Calculated properties

Compound, Space group, experiment, Method, r2SCAN high-frequency relative permittivity
calcium aluminum oxide Ca₁₁Al₁₄O₃₂, "C2, no. 5", -, r2SCAN meta-GGA, 2.55
SiO₂, "Im3̄m, no. 229", "SiO2 (α-quartz, P3121): electronic permittivity = 2.4", r2SCAN meta-GGA, 1.81
Al₃Ga₅GeO₁₄, "P1, no. 1", -, r2SCAN meta-GGA, 3.67
magnesium nickel fluoride MgNiF₆, "R3̄, no. 148", -, r2SCAN meta-GGA, 3.03
Be₂SbI, "Pna2₁, no. 33", -, r2SCAN meta-GGA, 7.01
lanthanum bismuth gallium oxide LaBiGa₂O₆, "Cmc2₁, no. 36", -, r2SCAN meta-GGA, 5.17
potassium sodium copper phosphide KNa₂Cu₃P₂, "R3̄m, no. 166", -, r2SCAN meta-GGA, 9.99
Si₃C₃H₄, "Imm2, no. 44", -, r2SCAN meta-GGA, 3.76
lithium indium selenide LiIn₅Se₈, "F4̄3m, no. 216", -, r2SCAN meta-GGA, 8.05
ordered Zn₂In₀.₇₅Ga₁.₂₅O₅, "P6₃/mmc, no. 194", -, r2SCAN meta-GGA, 4.08
AsS₇, "P1, no. 1", -, r2SCAN meta-GGA, 4.83
gamma-Si3N4, Fd-3m, Si3N4 (phase not stated): electronic permittivity = 4, r2SCAN meta-GGA, 4.90
ZnLi₂SiC₂, "I4̄2d, no. 122", -, r2SCAN meta-GGA, 7.69
neodymium tantalum oxide NdTaO₄, "P2₁/c, no. 14", "NdTaO4 (M-type fergusonite, I2/a, C2/c): electronic permittivity = 4.57 (ceramic, 300 K, infrared reflectivity fit)", r2SCAN meta-GGA, 4.66
ZnH(OH), P3m1, -, r2SCAN meta-GGA, 3.24
Li2CaMgAl2N4, P21, -, r2SCAN meta-GGA, 4.68
Ca3Cd2As2Se2, R-3m, -, r2SCAN meta-GGA, 7.62
potassium indium telluride KInTe₂, "I4/mcm, no. 140", -, r2SCAN meta-GGA, 6.87
TiZnTeO₆, "P312, no. 149", -, r2SCAN meta-GGA, 4.71
ordered Hg₀.₅Zn₀.₅Se, "I4̄2d, no. 122", -, r2SCAN meta-GGA, 8.96
sodium palladium selenide Na₂PdSe₂, "Cmc2₁, no. 36", -, r2SCAN meta-GGA, 7.38
magnesium tin oxide MgSnO₃, "P3̄1c, no. 163", -, r2SCAN meta-GGA, 3.61
Cs₅As₃O₁₀, "P4₁2₁2, no. 92", -, r2SCAN meta-GGA, 2.80
ordered Mg₀.₅Zn₀.₅NH₂F, "P2₁, no. 4", -, r2SCAN meta-GGA, 2.15
Al₄CaSr₆O₁₂Te, "P4/mmm, no. 123", -, r2SCAN meta-GGA, 3.91
calcium cadmium selenide Ca₃CdSe₄, "I4/mmm, no. 139", -, r2SCAN meta-GGA, 6.19
LiSn2F9, P-3c1, -, r2SCAN meta-GGA, 2.19
magnesium scandium hafnium telluride MgSc₂HfTe₆, "P3̄1m, no. 162", -, r2SCAN meta-GGA, 10.91
Tl2HgCdInTa3O14, C2/c, -, r2SCAN meta-GGA, 5.65
CuLi₂AsS₄, "I4̄, no. 82", -, r2SCAN meta-GGA, 6.09
cesium copper palladium selenide CsCuPd₃Se₄, "P3m1, no. 156", -, r2SCAN meta-GGA, 6.78
NbRb₃TeS₃, "F4̄3m, no. 216", -, r2SCAN meta-GGA, 3.93